formula	symmetry	system	theory	remark	result	measured
Cu₇Al	No. 139	-	HSE06	-	calculated Eg 0.00 eV	-
ZrPt₅Ag₂	No. 139	-	MACE-MPA-0 (machine-learned potential)	-	incompressibility 154 GPa	-
InFeIr₂	No. 225	on the lattice of MgFeIr2	PBEsol	-	incompressibility 338 GPa	-
InF3	R-3c	+1.5% biaxial strain in the (0001) plane	PET-OMat-S (machine-learned potential)	-	atomic volume 16.5 A^3/atom	unstrained InF3 (R-3c): volume 15.19 Å³/atom (diffraction)
HfZrTaNbSn₂	No. 5	-	mBEEF	-	DOS near EF (about ±0.4 eV) 0.558 states/eV per atom	-
MnAu₂Sn	No. 225	+1.5% uniaxial strain along [111]	PBEsol	-	atomic volume 18.0 A^3/atom	-
K4Au2PBi	Amm2	+2% uniaxial strain along [100], other dimensions held	DD-r2SCANH	-	calculated direct band gap 1.860 eV	-
HfNi₄Hg	No. 216	-	r²SCAN	-	formation enthalpy -0.30 eV atom⁻¹	-
C₁₂H₃₀I₄N₂	No. 12	at 3 GPa	r²SCAN	without LO-TO splitting	highest phonon wavenumber at q = 0 (without LO–TO splitting) 3191 cm^-1	C12H30I4N2 (C2/m) at ambient pressure: highest zone-centre phonon 3011 cm⁻¹ (ATR infrared)
CsFe₂P₂	No. 139	-	r2SCAN+SOC	-	DOS near EF (about ±0.2 eV) 0.695 states/eV per atom	-
Ba₂AgAuIn	No. 44	+2.4% uniaxial strain along [010]	PET-MAD-S 1.6 (machine-learned potential)	-	atomic volume 31.4 A^3/atom	-
wurtzite-stannite Cu₂ZnGeSe₄	-	+0.8% biaxial strain in the (100) plane	r²SCAN	-	maximum first-shell bond length around copper 2.431 Å; strain component in the direction normal to (100) -0.686 %	-
γ-glycine (C₂H₅NO₂)	No. 144	at 4 GPa	HSE06+D3	-	lattice constant a 6.687 Å; unit-cell parameter c 5.345 Å; ρ_calc 1.807 g cm⁻³; ⟨dNN⟩ 1.116 Å; smallest first-neighbour distance of hydrogen 1.032 Å; maximum first-shell bond length around hydrogen 1.088 Å	C2H5NO2 (P32) at ambient pressure: a = 7.014, c = 5.483 Å (173 K, diffraction)
Ag2TlFeS4	I-4	on the lattice of Ag2TlInS4	HSE06	-	largest atomic spin magnetic moment 3.893 μB	-
RbIrS₂	No. 164	-	PBEsol	-	Debye temperature derived from elastic moduli 297.1 K	-
Ni₃AuSn₂Sb	No. 8	+3% biaxial strain in the (001) plane	r²SCAN	-	atomic volume 17.9 A^3/atom	-
PtCo₃Ga₄	No. 146	spins alternating (0001) planes	PBEsol	-	magnetic moment 0.00 Bohr magnetons per atom	-
MgBe₃Se₄	No. 215	-	DD-r2SCANH	-	calculated Eg 4.14 eV	-
MnFePdNi₅	No. 38	-	HSE06	-	calculated Eg 0.00 eV	-
HfTi₃Si₂Ge₂	No. 6	-	PET-MAD-S 1.6 (machine-learned potential)	-	formation enthalpy -0.72 eV atom⁻¹	-
ordered Sn₀.₅Si₀.₅As	No. 122	-	LDA	-	formation enthalpy 0.10 eV atom⁻¹	-
Ba₃BiAs₄	No. 71	-	optB88-vdW	doubtful	DOS near EF (about ±0.2 eV) 0.385 states/eV per atom	-
C₂₈H₁₂F₄N₄O₂S₂	No. 2	-	rVV10	-	atomic volume 10.9 A^3/atom	volume 11.58 Å³/atom (298 K, diffraction)
rhombohedral S	No. 148	-0.75% biaxial strain in the (11-20) plane	HSE06+D3	-	strong-absorption edge at α = 10 × 10⁴ cm⁻¹ 4.335 eV; reflectance at 589 nm 13.99 %; RI at 589 nm 2.195; Im(ñ) at 589 nm 0.000; RI at 193 nm 2.040; Im(ñ) at 193 nm 0.920	unstrained S (α, orthorhombic, Fddd): refractive index 2.0377 (at 589 nm, orthorhombic)
L10 FeNi	No. 123	-1.2% uniaxial strain along [001]	PBEsol	-	average transverse strain 0.485 %	-
Ba₆SnO₈	No. 225	on the lattice of Sr6SnO8	B1WC	-	calculated Eg 2.71 eV	-
V₃B₄	No. 71	at 2 GPa	r²SCAN	-	lattice constant a 2.964 Å; lattice constant b 3.021 Å; unit-cell parameter c 13.14 Å; ρ_calc 5.537 g cm⁻³; ⟨dNN⟩ 1.948 Å; smallest first-neighbour distance of boron 1.722 Å	V3B4 (Immm): a = 2.986, b = 3.03, c = 13.18 Å (diffraction, on the paper's own axes); V3B4 (orthorhombic, Immm) at ambient pressure: density 5.43 g/cm³ (theoretical density)
pyrochlore In₂Si₂O₇	-	-	PBEsol	-	hole eff. mass (directional harmonic avg.) 1.605 mₑ	-
MnFeRhGe	No. 216	-1.6% biaxial strain in the (111) plane	PET-OMat-S (machine-learned potential)	-	atomic volume 12.6 A^3/atom	-
Ag5Pd5Sn2	Pmmm	Pmmm order with 67% unlike pairs	PBEsol	-	atomic volume 16.3 A^3/atom	-
CuSiF6	P-31c	-	PBEsol	-	atomic volume 10.6 A^3/atom	-
HfAuMn	No. 107	-	PET-OMat-S (machine-learned potential)	not the ground state	modulus of rigidity (Hill average) 40.04 GPa; Young's modulus (Voigt–Reuss–Hill average) 100.9 GPa; highest Gamma-point phonon wavenumber of the calculated cell 191.5 cm^-1; Poisson's ratio from the Hill-averaged bulk and shear moduli 0.260	-